Calculated properties

[PBE] LaAgHf₂O₆ (space group P4/mmm), at 8 gigapascals: volume = 13.2 Å³/atom
[PBE+U] Mn₂GaAlO₅ (space group P6₃/mmc): volume = 11.8 Å³/atom
[PBEsol] 33R-SiC, +1.6% axial strain in the [0001] direction: volume = 10.5 Å³/atom [observed: unstrained SiC (P3m1): volume 10.34 Å³/atom (diffraction)]
[PBE+U] ordered ZnSe₀.₂₅S₀.₇₅ (space group P4̄3m): volume = 21.1 Å³/atom
[r²SCAN] 4H-ZnS (space group P63mc), started as P63mc: volume = 19.6 Å³/atom [observed: volume 19.81 Å³/atom (4-layer polytype, diffraction)]
[GFN1-xTB (tight binding)] NbWMo2S8 (space group Pmm2), -1% uniaxial strain along [100]: volume = 17.0 Å³/atom
[r²SCAN] B2 SnSb: volume = 26.9 Å³/atom [observed: SnSb (Fm-3m): volume 28.79 Å³/atom (diffraction)]
[revPBE+D3(BJ)] hexagonal close-packed La, under biaxial strain of +1.6% in the (0001) plane: volume = 37.3 Å³/atom [observed: unstrained La (Fm-3m): volume 37.13 Å³/atom (diffraction)]
[PBE] Zn5SSe3Te (space group Imm2), +1.6% biaxial strain in the (001) plane: volume = 24.3 Å³/atom
[PET-OMat-S (machine-learned potential)] Sb₂TiScO₆ (space group Pmm2): volume = 14.1 Å³/atom
[PBEsol] ordered SnS₀.₅Te₀.₅ (space group Cm): volume = 27.1 Å³/atom
[PET-OMat-S (machine-learned potential)] VP₂O₇ (space group P2₁/c), under biaxial strain of -1.6% in the (001) plane: volume = 13.2 Å³/atom [observed: unstrained VP2O7 (P21): volume 12.38 Å³/atom (diffraction)]